[MACE-MPA-0 (machine-learned potential)] AuAgPt2Zr8 (space group I4/mmm, no. 139), biaxial ε∥ = -0.8%, (100) plane: lowest q = 0 optical phonon frequency ν_opt (minus sign if imaginary) = 47.69 cm-1
[PET-OMat-S (machine-learned potential)] SnPt (space group P63/mmc, no. 194), constrained to the TiSn lattice: lowest q = 0 optical phonon frequency ν_opt (minus sign if imaginary) = 46.68 cm-1
[r2SCAN] NbCs2F4 (space group I4/mmm, no. 139): lowest q = 0 optical phonon frequency ν_opt (minus sign if imaginary) = 34.66 cm-1
[r2SCAN+D3(BJ)] GaBr (space group C2/m, no. 12): lowest q = 0 optical phonon frequency ν_opt (minus sign if imaginary) = 36.84 cm-1
[r2SCAN] BaFBr (space group Pnma, no. 62): lowest q = 0 optical phonon frequency ν_opt (minus sign if imaginary) = 17.87 cm-1, average electronic part of the relative permittivity = 2.597, orientationally averaged refractive index in the long-wavelength limit = 1.612; vs measured: BaFBr (P4/nmm): refractive index = 1.738 (powder, at 589 nm, in the basal plane, grain immersion in white light)
[PET-OMAD-S (machine-learned potential)] Ga2BP3 (space group I-4m2, no. 119): lowest q = 0 optical phonon frequency ν_opt (minus sign if imaginary) = 95.48 cm-1
[B3LYP] ordered Si0.5Ge0.5 (space group P3m1, no. 156), pressurized to 1.5 GPa: lowest q = 0 optical phonon frequency ν_opt (minus sign if imaginary) = 64.05 cm-1
[MACE-MPA-0 (machine-learned potential)] WP2 (space group Cmc21, no. 36), biaxial ε∥ = +2%, (100) plane: lowest q = 0 optical phonon frequency ν_opt (minus sign if imaginary) = 86.71 cm-1
[r2SCAN] GaInCu2Se2Te2 (space group C2, no. 5): lowest q = 0 optical phonon frequency ν_opt (minus sign if imaginary) = 55.64 cm-1
[r2SCAN] PbN3Cl (space group P21/m, no. 11), uniaxial strain ∥ [001]: +2.4%, transverse dimensions constant: lowest q = 0 optical phonon frequency ν_opt (minus sign if imaginary) = 20.61 cm-1, average electronic part of the relative permittivity = 4.787, orientationally averaged refractive index in the long-wavelength limit = 2.188
[PBEsol] TaTi2C2N (space group P3m1): lowest q = 0 optical phonon frequency ν_opt (minus sign if imaginary) = 122.4 cm-1, ab-plane electron-phonon resistivity at 300 K = 20.16 micro-ohm cm, phonon resistivity ρph parallel to c at T = 300 K = 26.36 micro-ohm cm, electron-phonon coupling constant λ = 0.651, mean free path of electrons at 300 K = 4.663 nm
[PET-OMat-S (machine-learned potential)] AlNiCo2 (space group P4/mmm, no. 123), -1% uniaxial deformation along [110]: lowest q = 0 optical phonon frequency ν_opt (minus sign if imaginary) = 171.3 cm-1